With r²SCAN, we obtain for cubic double perovskite Sr2MgTeO6 an average volume per atom of 12.4 Å³/atom. In the lab, Ta5Si3 (I4/mcm) shows a volume of 15.44 Å³/atom (diffraction). Calculations on hexagonal Ta5Si3 with MACE-MPA-0 (machine-learned potential) yield an average volume per atom of 16.0 Å³/atom. In experiments on unstrained CdS (F-43m), the volume is 24.81 Å³/atom (diffraction). With TPSS, we obtain for zinc-blende CdS (F-43m) (+1.5% isotropic strain within the (111) plane) an average volume per atom of 26.6 Å³/atom. With PBE, we obtain for monoclinic Ni2PdPtSi4 (Pm) (under uniaxial strain of +0.75% in the [010] direction) an average volume per atom of 13.8 Å³/atom. Calculations on tetragonal Ta2CN (P4/mmm) with PBE yield an average volume per atom of 10.8 Å³/atom. With PBEsol, we obtain for tetragonal Al2FeLa3O9 (P4/mmm) an average volume per atom of 10.9 Å³/atom. With PBEsol, we obtain for RuAl2 (I4/mmm) an average volume per atom of 13.7 Å³/atom. Calculations on orthorhombic YSc4N5 (Immm) with r²SCAN yield an average volume per atom of 12.1 Å³/atom. With PET-MAD-S 1.6+D3(BJ) (machine-learned potential), we obtain for SnMoS4 (P-6m2) an average volume per atom of 20.1 Å³/atom. With PET-MAD-S 1.6 (machine-learned potential), we obtain for trigonal ordered Mg0.5Cd0.5Te (P3m1) (+0.75% isotropic strain within the (0001) plane) an average volume per atom of 34.8 Å³/atom. With LDA, we obtain for trigonal ordered In0.5Sc0.5N (P3m1) an average volume per atom of 14.2 Å³/atom. With PBEsol, we obtain for ZrTi3O8 (P2) (at 5 GPa) an average volume per atom of 10.4 Å³/atom. As measured, unstrained TaAgO3 (R3c) has a volume of 12.10 Å³/atom (diffraction). With PBEsol, we obtain for cubic TaAgO3 (Pm-3m) (-3% isotropic strain within the (001) plane) an average volume per atom of 11.8 Å³/atom. Measurements on unstrained MgNaBO3 (C2/c) find a volume of 10.02 Å³/atom (295 K, diffraction). With PBE, we obtain for monoclinic MgNaBO3 (C2/c) (under uniaxial strain of -1% in the [100] direction) an average volume per atom of 10.2 Å³/atom. Calculations on tetragonal Mn3Cs5O6 (I-42d) with PBE+U yield an average volume per atom of 24.2 Å³/atom. With CHGNet 0.3.0 (machine-learned potential), we obtain for tetragonal AlMnLa2O6 (P4/mmm) (P = 12 GPa) an average volume per atom of 11.0 Å³/atom. With PBE, we obtain for BaSrHfZrO6 (Pmmm) an average volume per atom of 14.7 Å³/atom. Calculations on trigonal ordered In0.25Ga0.75Te0.25Se0.75 (P3m1) (+1.5% isotropic strain within the (0001) plane) with PET-OMAD-S+D3(BJ) (machine-learned potential) yield an average volume per atom of 25.8 Å³/atom. Calculations on orthorhombic NaKGeAs2 (Ima2) (-0.5% isotropic strain within the (001) plane) with PET-OMAD-S+D3(BJ) (machine-learned potential) yield an average volume per atom of 25.9 Å³/atom. As measured, InCuSe2 (I-42d) at ambient pressure has a volume of 24.30 Å³/atom (293 K, diffraction). Calculations on CuAu-type InCuSe2 (P = 2 GPa) with PET-MAD-S 1.6 (machine-learned potential) yield an average volume per atom of 23.8 Å³/atom. Calculations on rhombohedral V2Al3As3 (R32) with PBEsol yield an average volume per atom of 15.3 Å³/atom. As measured, TiSrO3 (I4/mcm) has a volume of 11.84 Å³/atom (diffraction). Calculations on antiferrodistortive TiSrO3 with PBEsol yield an average volume per atom of 11.9 Å³/atom. With PBE+D3(BJ), we obtain for hexagonal Ag3Au (P63/mmc) an average volume per atom of 17.0 Å³/atom. With r²SCAN, we obtain for orthorhombic GaAgSeS (I212121) an average volume per atom of 23.1 Å³/atom.